GGA-PBEsol predicts that Ta4Rh4Ga2BiSb (I-4) (remark: doubtful) has a relative permittivity εr (electronic contribution, averaged over directions) of 21.12 and a n∞ (orientational average) of 4.596. PET-OMAD-S (machine-learned potential) predicts that La2Lu2PSbBi2 (P2/m) has a Debye temperature from elastic constants of 146.5 K. r²SCAN predicts that WAs2 (C2/m) (+2.4% biaxial strain in the (010) plane, other dimensions held) has an average DOS within approximately ±0.2 eV of the Fermi level of 0.395 states/eV per atom, a strain energy per atom of 23.54 meV per atom and a mean biaxial stress (tension positive) of 8.513 GPa. HSE gives Ti3HfAl2C2 (P3m1) (remark: without LO-TO splitting) a highest-frequency Γ mode without LO–TO splitting of 655 cm⁻¹. r²SCAN predicts that PdAg3 (I4/mmm) has a density ρ of 10.76 g/cc, an average distance from each atom to its closest neighbor of 2.853 Å, a lattice parameter a of 4.079 Å, a lattice parameter c of 7.980 Å and a mean distance d_avg of the 12 nearest atoms from the Ag site of 2.863 Å. r²SCAN predicts that MgCu2Ga (P4/mmm) has a lowest optical-branch frequency at the BZ center (negative for an imaginary mode) of 90.87 cm⁻¹. rVV10 predicts that Cl (Cmce) (external pressure of 2 GPa) has a volume of 23.0 Å³ per atom. Measurements on Cl (Cmce) at ambient pressure find a volume of 29.05 Å³/atom (diffraction). BLYP predicts that Co2Fe (C2/c) has an average DOS within approximately ±0.2 eV of the Fermi level of 1.124 states/eV per atom, an electron spin polarization in an energy window around EF of -47.19 % and a largest local magnetic moment (spin contribution) of 2.464 μ_B. r²SCAN predicts that Co2P2SeS (P21) has a highest Gamma-point phonon wavenumber of the calculated cell of 455.4 cm⁻¹ and an energy relative to the composition-weighted average of CoPS and CoPSe in their P213 forms of 14.70 meV per atom. HSE predicts that CuAgZnGeS4 (I-4) (sheared by +2.25% between the [110] and [001] axes) has a computed min. direct gap of 1.605 eV, a strain energy per atom of 1.175 meV per atom and a shearing stress of 0.823 GPa. r2SCAN+SOC predicts that Pt2Si (P-62m) has a computed band gap of 0.00 eV. r²SCAN gives Cr6ZnSi (P4/mmm) (remark: doubtful) a formation energy of -0.01 eV atom⁻¹. PET-OMAD-S (machine-learned potential) gives HgZn4SeTe4 (Cm) a volume of 27.9 Å³ per atom. GGA-PBEsol predicts that CaFe2Si2N (I4/mmm) has a net magnetization of 0.45 μ_B/atom. HISS predicts that Ca4NAsTe (Cmcm) has a computed band gap of 1.88 eV. OFR2 gives Pb2AlTaO6 (Fm-3m) (under biaxial strain of -1% in the (001) plane) a volume of 11.9 Å³ per atom.